Task: estimate the DFT-PBEsol result for cubic BAs (-3% axial strain in the [001] direction).
Answer: average volume per atom 13.4 Å³ per atom
As measured, unstrained BAs (F-43m) has a volume of 13.63 Å³/atom (diffraction).

Task: estimate the DFT-PBEsol result for B₅N₂PAs₂ (R3m, #160).
Answer: heat of formation -0.06 eV/atom

Task: estimate the DFT (LDA) result for SrMgPdGe₂ (I4̄m2, #119) (+4.5% shear, axes [100] and [001]).
Answer: calculated VBM–CBM gap 0.00 eV

Task: estimate the DFT (LDA) result for PtCd₃ (C2/m, #12).
Answer: calculated VBM–CBM gap 0.00 eV

Q: What does DFT-PBEsol give for Ba₂SrS₃ (Immm, #71)?
A: The average volume per atom is 30.0 Å³ per atom.

Q: What does DFT-PBEsol give for ordered In₀.₅Al₂.₅N₂P (R3, #146)?
A: The average volume per atom is 15.0 Å³ per atom.

Task: estimate the PET-MAD-S 1.6+D3(BJ) (machine-learned potential) result for K₂ThSnSe₄ (P2/m, #10).
Answer: compression modulus 35 GPa

Task: estimate the SevenNet-l3i5 (machine-learned potential) result for ordered Sn₀.₄Si₀.₂Ge₀.₄ (Imm2, #44).
Answer: heat of formation 0.06 eV/atom

Task: estimate the DFT-r2SCAN result for GeSi10C (P3m1) (-1% biaxial strain in the (0001) plane).
Answer: frequency of the lowest Γ-point optical mode (negative values denote imaginary frequencies) 69.75 cm^-1

Task: estimate the HSEsol result for SiSe (P1̄, #2) (remark: doubtful).
Answer: calculated VBM–CBM gap 0.32 eV

Q: What does DFT (LDA) give for MgLaCuP₂ (P3m1, #156) (-1.6% biaxial strain parallel to (112̄0))?
A: The calculated smallest direct gap is 1.068 eV.

Q: What does rSCAN give for ordered Si₁.₅Sn₀.₂₅Ge₀.₂₅C (Cm, #8)?
A: The calculated VBM–CBM gap is 0.00 eV.

Task: estimate the MS1 result for CaGaAlTe₄ (P4/nbm, #125).
Answer: calculated smallest direct gap 1.068 eV

Task: estimate the DFT-r2SCAN result for InSe (Pnnm, #58) (remark: without LO-TO splitting).
Answer: highest Γ-point phonon frequency 235 cm^-1
When InSe (γ (3R), R3m) is measured, the highest zone-centre phonon is 225 cm⁻¹ (single crystal, A1 nonpolar mode, Raman scattering).

Q: What does PET-MAD-S 1.6 (machine-learned potential) give for stannite Cu2CdSnSe4 (I-42m) (+4.5% uniaxial strain along [001], other dimensions held)?
A: The strain energy is 11.13 meV per atom and the σ_uniaxial (tensile > 0) is 3.143 GPa.

Q: What does DFT-HSE06 give for GaNbO₄ (F4̄3m, #216)?
A: The average volume per atom is 24.8 Å³ per atom.
In experiments on GaNbO4 (C2), the volume is 12.59 Å³/atom (diffraction).

Task: estimate the DFT-PBEsol result for VSi2 (Cmcm) (on the lattice of TiSi2) (remark: without LO-TO splitting).
Answer: highest Γ-point phonon frequency 402 cm^-1

Task: estimate the PET-OMAD-S (machine-learned potential) result for NaSr2LaSe4 (P2/m) (-1.5% biaxial strain in the (001) plane).
Answer: strain energy 2.529 meV per atom and mean in-plane stress σ_∥ (positive = tensile) -0.977 GPa

Q: What does DFT-r2SCAN give for SiN (Pnnm, #58)?
A: The average volume per atom is 12.5 Å³ per atom.

Task: estimate the DFT-HSE06 result for Bi₂CrInO₆ (R3, #146).
Answer: frequency of the lowest Γ-point optical mode (negative values denote imaginary frequencies) 78.28 cm^-1

Q: What does DFT-PBEsol give for In₃Ga₂Al₂P₇ (I4̄m2, #119)?
A: The elastic stiffness constant C13 is 58.91 GPa, the elastic stiffness constant C33 is 113.2 GPa, the elastic stiffness constant C44 is 51.64 GPa, the Poisson's ratio ν_H in the Hill approximation is 0.278, the Vickers hardness (empirical model) is 6.074 GPa and the longitudinal acoustic velocity (polycrystalline average) is 5.713 km s⁻¹.

Q: What does DFT-HSE06 give for SrCaBi2O6 (R3) (-0.75% biaxial strain in the (10-10) plane)?
A: The calculated VBM–CBM gap is 3.45 eV.

Task: estimate the PET-OMat-S (machine-learned potential) result for NbNi₅ (P6̄2m, #189).
Answer: heat of formation -0.17 eV/atom

Task: estimate the vdW-DF3-opt1 result for LaAl2In3Te6 (Cm) (remark: doubtful: it includes the strain energy of another functional's geometry).
Answer: mixing energy relative to LaInTe₂ and AlInTe₂ in the R3m structure 43.36 meV per atom

Task: estimate the DFT-r2SCAN result for Cd₂Ge₂BiAs₃ (C2, #5).
Answer: mass density 6.093 g/cc, mean nearest-neighbour distance 2.535 Å, a-axis length 13.07 Å, unit-cell parameter b 6.071 Å, length of lattice vector c 6.204 Å and conventional unit cell angle β 117.2 degrees

Task: estimate the DFT-HSE06 result for Ag₄Cu (I4/mmm, #139).
Answer: density of states within about 0.2 eV of the Fermi energy 0.224 states/eV per atom

Q: What does DFT (LDA) give for LuYO₃ (P2₁/m, #11)?
A: The heat of formation is -3.77 eV/atom.

Q: What does DFT (LDA) give for Ba₂RuZnO₆ (Fm3̄m, #225) (-2% axial strain in the [111] direction) (remark: not the ground state)?
A: The magnetic moment per atom is 0.18 μB per atom.

Task: estimate the DFT-r2SCAN result for Ag₂ZnGeSeTe₃ (Cm, #8).
Answer: calculated VBM–CBM gap 0.00 eV

Task: estimate the DFT-PBEsol result for Sr₃Ca₃SnS₈ (R3̄m, #166) (+3% axial strain in the [112̄0] direction).
Answer: average volume per atom 25.9 Å³ per atom

Q: What does MACE-MPA-0 (machine-learned potential) give for Cd5Hg3Se4Te4 (R3m)?
A: The Voigt–Reuss–Hill shear modulus is 12.94 GPa, the modulus of elasticity (Hill average) is 34.66 GPa, the elastic stiffness constant C11 is 58.75 GPa, the elastic stiffness constant C12 is 27.96 GPa, the elastic stiffness constant C13 is 22.52 GPa and the elastic stiffness constant C33 is 60.26 GPa.

Q: What does DFT-PBEsol give for Rb₂ThAu₂Te₄ (C2/m, #12) (at the lattice parameters of K₂ThAu₂Te₄) (remark: doubtful)?
A: The Rb-site bond length averaged over the 10 nearest neighbours is 3.747 Å.